Dy3 Ge4 Ni7 in Pnnm, No. 58 by DFT-PBE → unit-cell parameter a 8.829 Å, lattice parameter b 12.32 Å, c 3.982 Å
GaS, sheet by DFT-PBEsol → unit-cell parameter a 3.578 Å, mean nearest-neighbour distance 2.333 Å, height difference Δz between the highest and lowest atoms 4.603 Å, shortest Ga–neighbor distance in the first coordination shell 2.333 Å, distance from gallium to the furthest atom in its first coordination sphere 2.433 Å
C1 N1 Ti2 in R-3m, No. 166 by DFT-PBE → unit-cell parameter a 3.032 Å, c 14.89 Å, mass density 5.116 g/cm3, mean nearest-neighbour distance 2.143 Å, shortest Ti–neighbor distance in the first coordination shell 2.140 Å, distance from titanium to the furthest atom in its first coordination sphere 2.152 Å
SrSbSe2F in P4/nmm, +1.2% biaxial strain in the (001) plane by PBE+D3(BJ) → unit-cell parameter a 4.125 Å, c 14.11 Å, mass density 5.342 g/cm3, mean nearest-neighbour distance 2.609 Å, shortest Sb–neighbor distance in the first coordination shell 2.547 Å, distance from antimony to the furthest atom in its first coordination sphere 2.547 Å; vs experiment: unstrained SrSbSe2F (P4/nmm): a = 4.193, c = 14.214 Å (powder diffraction)
ordered Hf0.75Ti0.25O2 in C222, No. 21 by DFT-PBEsol → unit-cell parameter a 5.541 Å, lattice parameter b 10.28 Å, c 5.547 Å, mass density 7.480 g/cm3, mean nearest-neighbour distance 1.999 Å
SnZnS2 in Pm, -1.5% biaxial strain in the (010) plane by rev-vdW-DF2 → unit-cell parameter a 4.277 Å, lattice parameter b 3.930 Å, c 5.903 Å, mass density 4.254 g/cm3, mean nearest-neighbour distance 2.377 Å, shortest S–neighbor distance in the first coordination shell 2.285 Å
Co1 Cu1 Sn2 in P-3m1, No. 164 by DFT (r2SCAN) → unit-cell parameter a 3.998 Å, c 5.087 Å, mass density 8.489 g/cm3, mean nearest-neighbour distance 2.562 Å, shortest Co–neighbor distance in the first coordination shell 2.543 Å, distance from cobalt to the furthest atom in its first coordination sphere 2.581 Å
ordered WS0.5Se1.5, freestanding sheet, in-plane uniaxial ε = +2%, ⊥ shortest lattice translation by DFT (r2SCAN) → unit-cell parameter a 3.269 Å, lattice parameter b 5.794 Å, mean nearest-neighbour distance 2.476 Å, height difference Δz between the highest and lowest atoms 3.360 Å, shortest S–neighbor distance in the first coordination shell 2.416 Å, distance from sulfur to the furthest atom in its first coordination sphere 2.423 Å
Li2NiW2O8 in P-1, -1% biaxial strain in the (010) plane by DFT-PBEsol → unit-cell parameter a 4.835 Å, lattice parameter b 5.561 Å, c 5.737 Å, mass density 7.247 g/cm3, mean nearest-neighbour distance 1.871 Å, shortest Ni–neighbor distance in the first coordination shell 1.985 Å; vs experiment: Li2NiW2O8 (P-1): a = 4.903, b = 5.597, c = 5.836 Å (powder XRD, on the paper's own axes)
Ga4P3Sb in Amm2 by DFT-PBE → unit-cell parameter a 4.014 Å, lattice parameter b 8.052 Å, c 11.39 Å, mass density 4.452 g/cm3, mean nearest-neighbour distance 2.421 Å
Cd1 Li3 in Fm-3m, No. 225 by DFT-PBEsol → unit-cell parameter a 6.562 Å, mass density 3.131 g/cm3, mean nearest-neighbour distance 2.842 Å
Ag1 Bi1 O1 Te1 in P4/nmm, No. 129 by DFT-PBEsol → unit-cell parameter a 4.059 Å, c 9.948 Å, mass density 9.330 g/cm3, mean nearest-neighbour distance 2.610 Å
ε-Ag3Sn in Pmmn, +0.8% biaxial strain in the (010) plane by DFT-PBE → unit-cell parameter a 4.936 Å, lattice parameter b 6.014 Å, c 5.276 Å, mass density 9.380 g/cm3, mean nearest-neighbour distance 2.985 Å, shortest Ag–neighbor distance in the first coordination shell 2.978 Å; vs experiment: Ag3Sn (Pmmn): a = 4.78, b = 5.968, c = 5.184 Å (diffraction, on the paper's own axes); unstrained Ag3Sn (Cu3Ti type (oP8), Pmmn): density = 9.93 g/cm³
ordered In0.5Ga1.5O3 in Cm, No. 8, +0.5% (010) biaxial strain by DFT-PBEsol → unit-cell parameter a 11.52 Å, lattice parameter b 3.169 Å, c 6.783 Å, mass density 5.938 g/cm3, mean nearest-neighbour distance 1.883 Å, shortest Ga–neighbor distance in the first coordination shell 1.789 Å
Bi2 Ni3 Sn2 in C2/m, No. 12 by DFT-PBEsol → unit-cell parameter a 12.40 Å, lattice parameter b 4.085 Å, c 5.452 Å, mass density 10.42 g/cm3, mean nearest-neighbour distance 2.626 Å, lattice angle β of the conventional cell 106.5 deg
La1 O3 Y1 in P3m1, No. 156, uniaxially strained by -2.25% along [1-100] by DFT-PBE → unit-cell parameter a 3.771 Å, c 6.080 Å, mass density 5.994 g/cm3, mean nearest-neighbour distance 2.320 Å, shortest Y–neighbor distance in the first coordination shell 2.234 Å, distance from yttrium to the furthest atom in its first coordination sphere 2.249 Å
C1 Ge8 Si7 in Cm, No. 8, uniaxially strained by -1.6% along [001] by DFT (LDA) → unit-cell parameter a 12.62 Å, lattice parameter b 3.829 Å, c 13.00 Å, mass density 4.246 g/cm3, mean nearest-neighbour distance 2.260 Å, shortest Ge–neighbor distance in the first coordination shell 2.030 Å
Cd1 Mg1 O4 Zn2 in P3m1, No. 156 by DFT-PBEsol → unit-cell parameter a 3.309 Å, c 10.86 Å, mass density 5.346 g/cm3, mean nearest-neighbour distance 1.990 Å
ordered Mg0.2Zn0.8O in C2/m, No. 12, -0.5% (001) biaxial strain by DFT (r2SCAN) → unit-cell parameter a 9.928 Å, lattice parameter b 2.997 Å, c 7.378 Å, mass density 6.337 g/cm3, mean nearest-neighbour distance 2.114 Å, shortest Zn–neighbor distance in the first coordination shell 2.120 Å
lithium niobate-type TiFeO3, +0.5% (0001) biaxial strain by DFT-PBE → unit-cell parameter a 5.140 Å, c 13.75 Å, mass density 4.804 g/cm3, mean nearest-neighbour distance 1.942 Å, shortest Ti–neighbor distance in the first coordination shell 1.912 Å, distance from titanium to the furthest atom in its first coordination sphere 2.129 Å; vs experiment: unstrained TiFeO3 (LiNbO3-type, R3c): a = 5.124, c = 13.733 Å (natural grains in shocked meteorite, electron diffraction); unstrained TiFeO3 (wangdaodeite (LiNbO3 type), R3c): density = 4.9 g/cm³
Mn2 Sb2 Y1 in P-3m1, No. 164, pressurized to 6 GPa by DFT-PBE → unit-cell parameter a 4.315 Å, c 6.858 Å, mass density 6.643 g/cm3, mean nearest-neighbour distance 2.668 Å, ⟨d⟩ from the Y site to its 6 NNs 3.034 Å
Ga3 P1 Sb2 in F222, No. 22 by DFT-PBE → unit-cell parameter a 5.976 Å, lattice parameter b 5.978 Å, c 17.97 Å, mass density 5.005 g/cm3, mean nearest-neighbour distance 2.563 Å
O2 Sn1 Zn1 in P4mm, No. 99 by rev-vdW-DF2 → unit-cell parameter a 3.882 Å, c 4.577 Å, mass density 5.202 g/cm3, mean nearest-neighbour distance 2.072 Å, shortest Zn–neighbor distance in the first coordination shell 2.017 Å, distance from zinc to the furthest atom in its first coordination sphere 2.017 Å
W4Hf3Si5 in Cm, -0.75% biaxial strain in the (001) plane by DFT-PBE → unit-cell parameter a 10.56 Å, lattice parameter b 4.407 Å, c 8.582 Å, mass density 11.74 g/cm3, mean nearest-neighbour distance 2.537 Å, shortest Hf–neighbor distance in the first coordination shell 2.697 Å